DFT results

1. Zr₂TlN MAX phase: r²SCAN average volume per atom 17.7 Å3/atom
2. trigonal Mg₂Zn₄S₅Te (P3, No. 143): PET-OMAD-S (machine-learned potential) average volume per atom 21.6 Å3/atom
3. monoclinic NaSbS₂ (C2/m, No. 12), under biaxial strain of -1.5% in the (001) plane: r²SCAN average volume per atom 22.8 Å3/atom; vs lab value: unstrained NaSbS2 (P-1): volume = 23.95 Å³/atom (diffraction)
4. tetragonal Co₄Ni₃ (I4/mmm, No. 139): PBEsol average volume per atom 10.4 Å3/atom
5. cubic Hf₄NiPd₇Zn₄ (P4̄3m, No. 215): PBEsol average volume per atom 15.5 Å3/atom
6. Hf2FeCo (P4/mmm): MACE-MPA-0 (machine-learned potential) average volume per atom 15.4 Å3/atom
7. triclinic Pd₂Au₈InSn (P1̄, No. 2): r²SCAN average volume per atom 17.8 Å3/atom
8. monoclinic Ni₂Ag₂Cu₃Al₃ (Cm, No. 8), external pressure of 9 GPa: r²SCAN average volume per atom 13.0 Å3/atom
9. trigonal Sr₂CN₂F₂ (P3̄m1, No. 164): r²SCAN average volume per atom 16.9 Å3/atom
10. trigonal Sr₂YO₃ (P3̄m1, No. 164), ordering with P3̄m1 symmetry, 17% of pairs unlike: SevenNet-l3i5 (machine-learned potential) average volume per atom 16.5 Å3/atom
11. monoclinic Ag₂NiPbO₄ (P2/m, No. 10): HSE06 (remark: not the ground state) average volume per atom 14.1 Å3/atom
12. orthorhombic CrCo₂Zn₃ (Cmmm, No. 65): PET-OMat-S (machine-learned potential) average volume per atom 12.8 Å3/atom